DFT results

Sn2S3Se, nanosheet, +3% uniaxial strain along a shortest lattice vector | LDA | E_strain: 7.360 meV per atom | σ_2D (uniaxial, tensile positive): 1.963 N/m
Zr2PbBaO6 (Amm2), at 9 GPa | r2SCAN (remark: doubtful) | shortest Pb–neighbor distance in the first coordination shell: 2.379 Å | distance from lead to the furthest atom in its first coordination sphere: 2.379 Å
In4CdMgO8 (F-43m) | PBEsol | calculated min. direct gap: 1.451 eV
NiCuLi4O4 (Aea2) | r2SCAN | net magnetization: 0.30 μB/atom
GdFe4Al8 (I4/mmm), -1.6% biaxial strain in the (001) plane | PBEsol | mean atomic volume: 13.9 Å³/atom
lacunar spinel GaMo4Se8 | PBEsol | net magnetization: 0.07 μB/atom
Zn2PbN2 (P2/m) | PET-OMat-S (machine-learned potential) (remark: without LO-TO splitting) | highest-frequency Γ mode without LO–TO splitting: 631 1/cm
WSnTe4 (P-6m2), +1.5% biaxial strain in the (0001) plane | rev-vdW-DF2 | D(E) averaged from about 0.2 eV below to about 0.2 eV above E_F: 0.389 states/eV per atom | average in-plane stress (σ_xx + σ_yy)/2 (tensile > 0): 1.592 GPa
Al2Ga3InN6 (P-4m2), +3% biaxial strain in the (001) plane, other dimensions held | HSE06@PBE | calculated min. direct gap: 2.172 eV
KCoF3 (P4/mmm), at 6 GPa | SCAN | highest spin magnetic moment among all atomic sites: 2.667 μB [expt.: KCoF3 (P4/mmm) at ambient pressure: ordered moment 3.33 μB (powder, for Co, neutron diffraction)]
Al2LuLaO6 (R32) | PBE | lowest optical phonon frequency at Γ (imaginary shown as negative): -109.0 1/cm | direction-averaged optical dielectric constant: 4.441 | polarization-averaged long-wavelength refractive index: 2.107 | refractive index difference n_e − n_o: -0.033
InGa5SbAs5 (P3m1) | PBEsol | theoretical density: 5.403 g/cm^3 | mean NN distance: 2.473 Å | a-axis length: 4.109 Å | c: 20.17 Å | Sb-site bond length averaged over the 4 nearest neighbours: 2.633 Å
ScGaAl2O6 (R3) | SevenNet-l3i5 (machine-learned potential) | compression modulus: 199 GPa
NiCoRuSi6 (P3m1) | PBE | a-axis length: 3.838 Å | c: 9.700 Å | theoretical density: 5.195 g/cm^3 | mean NN distance: 2.334 Å
GaIn3Se4 (Pm) | PBE+D3(BJ) (remark: doubtful: the gap is so narrow that the bands may be inverted) | hole effective mass (harmonic mean over directions): 0.108 m_e
Pt2BeSi (Fm-3m) | SevenNet-0 (machine-learned potential) | lowest optical phonon frequency at Γ (imaginary shown as negative): 72.29 1/cm
In2GeSiO7 (Cm), -1.5% biaxial strain in the (100) plane | MACE-MPA-0 (machine-learned potential) (remark: without LO-TO splitting) | highest-frequency Γ mode without LO–TO splitting: 1012 1/cm
La3Ga5VO14 (P321) | r2SCAN | highest spin magnetic moment among all atomic sites: 1.000 μB
GaCaSiH (P3m1) | PBE (remark: doubtful) | mean NN distance: 2.111 Å
ReMoS4, nanosheet, -0.8% biaxial strain in its plane | PET-OMAD-S (machine-learned potential) | lowest optical phonon frequency at Γ (imaginary shown as negative): 105.3 1/cm
SnHfO4 (Cmmm), +3% biaxial strain in the (001) plane | PBEsol | E_strain: 21.53 meV per atom | average in-plane stress (σ_xx + σ_yy)/2 (tensile > 0): 8.788 GPa
ZnPbO2 (P4mm) | HSE06@PBE | calculated E_gap: 2.94 eV
SrI2 (Fm-3m) | PBE+D3(BJ) | hole effective mass (harmonic mean over directions): 0.598 m_e
Cs2RbPb3I9 (P-3m1) | LDA | CBM effective mass: 0.12 m_e
ZnPtZr4 (C2/m) | PBE+rVV10L | D(E) averaged from about 0.2 eV below to about 0.2 eV above E_F: 0.693 states/eV per atom
Co2PtNi2 (R3m), +2.4% biaxial strain in the (0001) plane | PET-OMat-S (machine-learned potential) | E_strain: 17.85 meV per atom | average in-plane stress (σ_xx + σ_yy)/2 (tensile > 0): 9.309 GPa
Al4InN5 (R-3m), -1.5% biaxial strain in the (0001) plane | SevenNet-l3i5 (machine-learned potential) | E_strain: 7.813 meV per atom | average in-plane stress (σ_xx + σ_yy)/2 (tensile > 0): -9.200 GPa
Mg2CaSb2 (P-3m1) | PBEsol | a-axis length: 4.642 Å | c: 7.465 Å | theoretical density: 3.960 g/cm^3 | mean NN distance: 2.920 Å [expt.: a = 4.66, c = 7.58 Å (Al2CaSi2 type, X-ray diffraction), density 3.95 g/cm³ (Al2CaSi2 type, direct density measurement)]
SnGeSi4 (Cm), +0.8% uniaxial strain along [100] | PBE | D(E) averaged from about 0.4 eV below to about 0.4 eV above E_F: 0.042 states/eV per atom
YScN2 (P4/mmm) | PBE | mean atomic volume: 13.2 Å³/atom
AlAs (F-43m), on the lattice of AlP | GW (G0W0 from LDA) | calculated min. direct gap: 3.587 eV [expt.: unstrained AlAs (zincblende, F-43m): smallest direct gap 3.14 eV (300 K, transmission)]
BiSbSe3, nanosheet, +2.4% biaxial strain in its plane | PBEsol | E_strain: 8.472 meV per atom | mean normal membrane stress (tension positive): 1.937 N/m